Calculated properties

| Crystal | Space group | Method | Remark | E<sub>form</sub> [eV per atom] | experiment |
|---|---|---|---|---|---|
| orthorhombic ZrSPo | #62 | r²SCAN+D3(BJ) | - | -1.32 | - |
| orthorhombic Ti<sub>2</sub>Pt<sub>3</sub> | #63 | r²SCAN | - | -1.01 | - |
| orthorhombic Li<sub>2</sub>CdGeSe<sub>2</sub>Te<sub>2</sub> | #42 | r²SCAN | - | -0.74 | - |
| trigonal ZrMo<sub>2</sub>S<sub>8</sub> | #164 | rev-vdW-DF2 | - | -0.60 | - |
| tetragonal SnPb<sub>4</sub>S<sub>2</sub>Te<sub>3</sub> | #107 | r²SCAN | - | -0.48 | - |
| orthorhombic Lu<sub>3</sub>Se<sub>2</sub>S | #71 | PET-MAD-S 1.6 (machine-learned potential) | - | -1.94 | - |
| InB6N4Sb3 | Imm2 | r²SCAN | - | 0.56 | - |
| cubic LiAu<sub>2</sub> | #227 | GGA-PBEsol | - | -0.31 | - |
| cubic perovskite BaMoO<sub>3</sub> | - | WC | - | -2.51 | formation enthalpy = -1227 kJ/mol (give or take 0.031, at 298 K, by bomb calorimetry and emf) |
| cubic Sc<sub>2</sub>PdAg | #225 | GGA-PBEsol | - | -0.58 | - |
| monoclinic La<sub>2</sub>Ru<sub>2</sub>Al<sub>2</sub>C | #12 | GGA-PBEsol | - | -0.44 | - |
| monoclinic Nb<sub>3</sub>NiO<sub>8</sub> | #8 | HSE | - | -2.49 | - |
| rhombohedral InSbF<sub>6</sub> | #148 | mBEEF | - | -2.41 | - |
| monoclinic Ti<sub>4</sub>SnS<sub>10</sub> | #12 | LDA | doubtful: it includes the strain energy of another functional's geometry | -1.30 | - |
| Pb2ZnSeTe2 | I4/mmm | HSE | doubtful: it includes the strain energy of another functional's geometry | -0.39 | - |
| FeSnNi6 | P4/mmm | rSCAN | doubtful: it includes the strain energy of another functional's geometry | -0.12 | - |
| orthorhombic PtCuPS<sub>2</sub> | #36 | r²SCAN | - | -0.56 | - |
| Y2WMoSn2C | Cm | r²SCAN | - | -0.42 | - |
| orthorhombic NbC | #71 | LDA | doubtful: it includes the strain energy of another functional's geometry | -0.62 | NbC (cubic face-centered, Fm-3m): formation enthalpy = -33.7 kcal/mol |
| trigonal Al<sub>3</sub>PAsSb | #156 | GGA-PBEsol | - | -0.31 | - |
| tetragonal Pb<sub>3</sub>Hg<sub>3</sub>S<sub>2</sub>Te<sub>4</sub> | #99 | r²SCAN | - | -0.25 | - |
| trigonal W<sub>2</sub>Ru<sub>7</sub>Co | #156 | r²SCAN | - | 0.11 | - |
| Zr3Te2Se | R32 | HSE | - | -1.22 | - |
| tetragonal HfAlGa<sub>2</sub> | #123 | GGA-PBEsol | - | -0.39 | - |
| rhombohedral FrK<sub>2</sub>Ag<sub>3</sub>Sb<sub>2</sub> | #166 | MS1 | doubtful: it includes the strain energy of another functional's geometry | -0.38 | - |
| α-NaHg | - | LDA | doubtful: it includes the strain energy of another functional's geometry | -0.27 | formation enthalpy = -42.6 kJ/mol, or -0.221 eV/atom (298 K) |
| LaCoGa6 | P4/mmm | r²SCAN | - | -0.43 | - |
| rhombohedral Hf<sub>2</sub>PtTe<sub>6</sub> | #148 | r²SCAN+D3(BJ) | - | -0.71 | - |
| trigonal PbBeZn<sub>2</sub>Se<sub>4</sub> | #156 | HSE | - | -0.67 | - |
| tetragonal SrHfS<sub>3</sub> | #140 | LDA | - | -1.94 | - |
| Ti3Nb3Ge4 | Amm2 | r²SCAN | - | -0.65 | - |
| triclinic C<sub>6</sub>H<sub>12</sub>Se<sub>2</sub> | #2 | rVV10 | - | -0.10 | - |